Simulation summary

Within hybrid DFT (HSE06), monoclinic Ca3Sb3Y in #5 is found to have a calculated min. direct gap of 1.07 eV.
monoclinic MgNa2O4Si in #7 was studied in hybrid DFT (HSE06), where its calculated min. direct gap equals 5.75 eV.
Within hybrid DFT (HSE06), orthorhombic S3Se2TeW3 in #36 is found to have a calculated min. direct gap of 1.68 eV.
Within HSEsol, orthorhombic K2Li2S4Ti in #72 is found to have a calculated min. direct gap of 3.42 eV, a mass density of 2.20 g cm⁻³ and an energy above the convex hull of competing phases of -7 meV per atom.
rhombohedral La2O12Rb3Ta3 in #166 was studied in hybrid DFT (HSE06), where its calculated min. direct gap equals 4.22 eV.
trigonal Cl2N2S2Zr3 in #164 was studied in hybrid DFT (HSE06), where its calculated min. direct gap equals 2.59 eV.
Within hybrid DFT (HSE06), monoclinic Rb5Sb2Sc3Se10 in #12 is found to have a calculated min. direct gap of 2.05 eV.
When GeO2 (rutile, P42/mnm) is measured, the band gap is 4.6 eV. Within hybrid DFT (HSE06), rhombohedral germanium dioxide in #155 is found to have a calculated min. direct gap of 5.85 eV.
tetragonal barium sulfate in #121 was studied in DFT (PBE), where its calculated min. direct gap equals 5.74 eV.
Within vdW-DF3-opt2, P2Se3 in Cm is found to have a calculated min. direct gap of 0.73 eV.
Within PBE0, orthorhombic F7Rb3Zr in #42 (treated as non-magnetic) is found to have a calculated min. direct gap of 8.33 eV and a mass density of 3.63 g cm⁻³.
In experiments on Ga0.8Al0.2As (alloy, F-43m), the band gap is 1.76 eV (film, low temperature, -400 mV bias, photocurrent onset). tetragonal ordered Ga0.8Al0.2As in #82 was studied in hybrid DFT (HSE06), where its calculated min. direct gap equals 1.66 eV.
Within r2SCANh, tetragonal magnesium cyanamide in #122 is found to have a calculated min. direct gap of 5.09 eV, a mass density of 3.54 g cm⁻³ and an energy above the convex hull of competing phases of 560 meV per atom.
orthorhombic rubidium lead fluoride in #62 was studied in hybrid DFT (HSE06), where its calculated min. direct gap equals 5.69 eV.
Measurements on Ta2O5 (Amm2) find a band gap of 4.0 eV (powder, diffuse reflectance). B-tantalum pentoxide was studied in hybrid DFT (HSE06), where its calculated min. direct gap equals 4.94 eV.
Within r2SCAN+rVV10, cubic strontium hydroxide bromide in #198 is found to have a calculated min. direct gap of 5.24 eV.
Within hybrid DFT (HSE06), tetragonal C4Li9N11 in #82 is found to have a calculated min. direct gap of 5.07 eV.
orthorhombic Na2O4TiW in #51 was studied in hybrid DFT (HSE06), where its calculated min. direct gap equals 2.09 eV.
Within hybrid DFT (HSE06), Ba2YBiO6 in R-3 is found to have a calculated min. direct gap of 3.80 eV.
Within hybrid DFT (HSE06), tetragonal CuGaMn2Te4 in #121 is found to have a calculated min. direct gap of 2.01 eV.
Cs2AgCl4 in P21/m was studied in hybrid DFT (HSE06), where its calculated min. direct gap equals 1.60 eV, its mass density equals 3.16 g cm⁻³ and its energy above the convex hull of competing phases equals 84 meV per atom.
Within hybrid DFT (HSE06), rhombohedral Li2Mo3Se4 in #148 is found to have a calculated min. direct gap of 2.10 eV.
Within hybrid DFT (HSE06), cubic AgF6Rb2Rh in #225 is found to have a calculated min. direct gap of 3.84 eV.
Within r2SCANh, orthorhombic LiS2Tl in #33 is found to have a calculated min. direct gap of 2.23 eV, a calculated SOC-corrected band gap of 2.22 eV, a mass density of 4.83 g cm⁻³ and an energy above the convex hull of competing phases of -32 meV per atom.